HfNI, two-dimensional (2D) nanosheet
functional: revPBE
ionization energy: 5.05 eV

MoAl2 in Fm-3m
functional: AM05
remark: doubtful
magnetization M: 0.00 μ_B/atom

orthorhombic Ba2LaCu3O7, +1% biaxial strain in the (001) plane
functional: PBEsol
longest Cu bond length in the first coordination shell: 2.120 Å
(001) out-of-plane strain: -0.841 %

In2GeSiO7 in Cm, +0.8% biaxial strain in the (001) plane
functional: MACE-MPA-0 (machine-learned potential)
strain-induced change in total energy: 0.839 meV atom⁻¹
direction-averaged in-plane stress σip (positive for tension): 1.300 GPa

CuTi in Cmcm
functional: PET-MAD-S 1.6 (machine-learned potential)
remark: doubtful: it relaxed to a cell whose proportions differ from the given one's by over 8%; without LO-TO splitting
ω_max(Γ): 258 cm^-1

CdNaO2 in P4/mmm
functional: PBE
DOS within ~0.2 eV of EF: 1.047 states/eV per atom
average band velocity magnitude at EF: 1.847 10⁵ m/s
modulus of rigidity (Hill average): 40.95 GPa
VRH Young's modulus: 106.7 GPa
single-crystal elastic constant C11: 142.2 GPa
single-crystal elastic constant C12: 86.98 GPa

GaB2N2P in P3m1, at 10 GPa
functional: PBE
calculated band gap: 0.46 eV

FeMn3 in Pm-3m
functional: r2SCAN
remark: doubtful
DOS within ~0.2 eV of EF: 1.394 states/eV per atom
average band velocity magnitude at EF: 3.143 10⁵ m/s

GaAl2P2As in Imm2, +1.5% shear strain between [001] and [100]
functional: r2SCAN
strain-induced change in total energy: 0.973 meV atom⁻¹
shearing stress (τ): 0.983 GPa

AlGa5P6 in Cm
functional: PBE
calculated Eg^dir: 1.639 eV

Sr2AlBiO6 in Fm-3m
functional: r2SCAN+D3(BJ)
calculated Eg^dir: 0.974 eV

Pb2B2O5 in P-1
functional: PBE
ΔEf: -1.90 eV per atom

NbVO5 in Cm, +3% biaxial strain in the (001) plane
functional: rev-vdW-DF2
calculated Eg^dir: 1.765 eV

HfTi2Nb2N5 in R-3m, -1.2% uniaxial strain along [11-20]
functional: PBEsol
lattice parameter c: 37.83 Å
ρ: 8.673 g/cm^3
average nearest-neighbour interatomic distance: 2.142 Å
shortest Hf–neighbor distance in the first coordination shell: 2.203 Å
longest Hf bond length in the first coordination shell: 2.211 Å
avg. transverse strain εT: 0.319 %

KNiBO3 in P2_12_12_1
functional: PBE+U
atomic volume: 13.6 A^3/atom

ZnC2S4 in P21/c, -1.5% uniaxial strain along [001], other dimensions held
functional: r2SCAN+D3(BJ)
average nearest-neighbour interatomic distance: 1.723 Å
shortest S–neighbor distance in the first coordination shell: 1.675 Å
longest S bond length in the first coordination shell: 1.685 Å

HfTiS2Se2, two-dimensional (2D) nanosheet, +1% uniaxial strain along a shortest lattice vector
functional: PBEsol
remark: doubtful
E_vac − EF: 5.45 eV

PtSTe, two-dimensional (2D) nanosheet
functional: PBEsol
DOS within ~0.2 eV of EF: 1.160 states/eV per atom

Sr2ZnN2 in I4/mmm
functional: PBEsol
atomic volume: 18.6 A^3/atom
measured: volume = 19.24 Å³/atom (diffraction)

MoSSe in P-6m2, -1.6% biaxial strain in the (0001) plane
functional: PBE+D3(BJ)
atomic volume: 18.0 A^3/atom

Fe2Co3Ni3 in P-4m2, +1.5% biaxial strain in the (001) plane
functional: MACE-MPA-0 (machine-learned potential)
atomic volume: 11.4 A^3/atom

InGaS2 in P6_3mc
functional: LDA
harmonic mean of the directional hole effective masses: 0.264 m0
modulus of rigidity (Hill average): 22.46 GPa
VRH Young's modulus: 57.03 GPa
single-crystal elastic constant C11: 96.06 GPa
single-crystal elastic constant C12: 31.01 GPa

MAX-phase Hf2AlC
functional: MACE-MPA-0 (machine-learned potential)
lowest ω_opt(Γ) (< 0 if imaginary): 51.62 cm^-1

cubic perovskite RbCuF3
functional: PBEsol
ρ: 5.120 g/cm^3
average nearest-neighbour interatomic distance: 2.197 Å
cell length a: 4.058 Å
⟨dNN⟩ (Cu site, 6-fold coordination): 2.029 Å

LiSb in P4/mmm
functional: vdW-DF
single-crystal elastic constant C13: 18.62 GPa
single-crystal elastic constant C33: 56.29 GPa
single-crystal elastic constant C44: 4.84 GPa
VRH Poisson's ratio: 0.363
longitudinal wave velocity of the polycrystalline aggregate: 3.364 km s⁻¹
speed of sound (shear waves, polycrystal): 1.561 km s⁻¹

InGa2N3 in I-4m2, +2% biaxial strain in the (001) plane
functional: HSE06@PBE
calculated Eg^dir: 1.747 eV

Pb2NiN2 in I4/mmm, at 4 GPa
functional: r2SCAN
DOS within ~0.2 eV of EF: 0.802 states/eV per atom

ZrPbSi2Ge4 in Pm
functional: PBE
DOS within ~0.4 eV of EF: 0.396 states/eV per atom

InGaAlAs3 in P3m1, +1.8% shear strain between [0001] and [11-20]
functional: PBEsol
strain-induced change in total energy: 0.765 meV atom⁻¹
shearing stress (τ): 0.556 GPa

Hg2TeO3 in Pma2
functional: rVV10
ΔEf: -0.67 eV per atom

beta-AgBiSe2
functional: PBE
cell length a: 4.196 Å
lattice parameter c: 19.84 Å
ρ: 7.819 g/cm^3
average nearest-neighbour interatomic distance: 2.909 Å
shortest Se–neighbor distance in the first coordination shell: 2.884 Å
longest Se bond length in the first coordination shell: 2.983 Å
measured: a = 4.165, c = 19.793 Å (diffraction); AgBiSe2 (P-3m1): density = 7.95 g/cm³ (300 K, X-ray density)

cubic SrTiO3 in Pm-3m
functional: PBE
atomic volume: 12.3 A^3/atom
measured: volume = 11.91 Å³/atom (diffraction)